Computed values

* AuGa [P2$_{1}$/m, monoclinic]: DFT (PBEsol) average Ga-site bond length (6 nearest neighbors) 2.681 Å
* AgPdTi$_{4}$ [Cmmm, orthorhombic]: EAM (force field) (remark: doubtful: it relaxed to a cell whose proportions differ from the given one's by over 8%) minimum optical phonon frequency ω$_{min}$ at the Γ point (imaginary modes negative) 119.9 1/cm
* Au$_{2}$NiPdSn$_{8}$ [I4/mmm, tetragonal]: DFT (r2SCAN) minimum optical phonon frequency ω$_{min}$ at the Γ point (imaginary modes negative) 51.23 1/cm
* CaPtSn [P4/nmm, tetragonal]: r2SCAN+rVV10 heat of formation -0.81 eV/atom
* tetragonal AlCuCl₄ [I4̄]: DSH calculated energy band gap 7.38 eV [measured: AlCuCl4 (P-42c): optical gap = 4.39 eV (powder, diffuse reflectance)]
* ILiPbSe [R3m, rhombohedral]: DFT (r2SCAN) heat of formation -1.05 eV/atom
* HgMg$_{3}$S$_{4}$ [P$\bar{4}$3m, cubic]: DFT (PBEsol) (remark: without LO-TO splitting) highest phonon wavenumber at q = 0 (without LO–TO splitting) 343 1/cm
* Cd3Zn4Se7 [R3m], +2% biaxial strain in the (0001) plane: hybrid DFT (HSE06) strain component in the direction normal to (0001) -1.361 %